crystal  space group  case  method  result  measured
Al2BP3  Imm2  -  PBEsol  lattice constant a 3.584 Å; b 10.94 Å; c-axis length 5.248 Å; ρ 2.546 g/cm^3; mean nearest-neighbor separation 2.113 Å; d_min(Al–first shell) 2.331 Å  -
HgCdSe₂  Cm  P = 4 GPa  r2SCAN  lattice constant a 14.13 Å; b 4.268 Å; c-axis length 7.356 Å; ρ 7.162 g/cm^3; mean nearest-neighbor separation 2.601 Å; mean distance between the cadmium site and the 4 closest atoms 2.597 Å  -
In6NP4As  R3  -  r2SCAN  lattice constant a 7.066 Å; c-axis length 20.05 Å; ρ 5.183 g/cm^3; mean nearest-neighbor separation 2.402 Å; mean nearest-neighbour distance of In 2.322 Å  -
BaSrCa₂Sb₂O  I4mm  -  HSE06  lattice constant a 4.837 Å; c-axis length 17.48 Å; ρ 4.585 g/cm^3; mean nearest-neighbor separation 2.808 Å; d_min(Ca–first shell) 2.423 Å; distance from Ca to its farthest first-shell neighbor 2.423 Å  -
IrSn2  Fm-3m  -  r2SCAN  lattice constant a 6.368 Å; ρ 11.05 g/cm^3; mean nearest-neighbor separation 2.758 Å  a = 6.338 Å (diffraction)
WPt5  P-62m  at 6 GPa  r2SCAN  lattice constant a 4.783 Å; c-axis length 4.532 Å; ρ 21.44 g/cm^3; mean nearest-neighbor separation 2.738 Å; d_min(Pt–first shell) 2.716 Å; distance from Pt to its farthest first-shell neighbor 2.785 Å  -
BeHg2Te3  Cmc21  -  HSE06  lattice constant a 13.17 Å; b 7.623 Å; c-axis length 7.212 Å; ρ 7.274 g/cm^3; mean nearest-neighbor separation 2.570 Å; mean nearest-neighbour distance of Te 2.442 Å  -
MnRh₂Al₃  P4/mmm  +1.5% (001) biaxial strain  r2SCAN  lattice constant a 2.968 Å; c-axis length 9.211 Å; ρ 6.994 g/cm^3; mean nearest-neighbor separation 2.591 Å; d_min(Mn–first shell) 2.636 Å; distance from Mn to its farthest first-shell neighbor 2.636 Å  -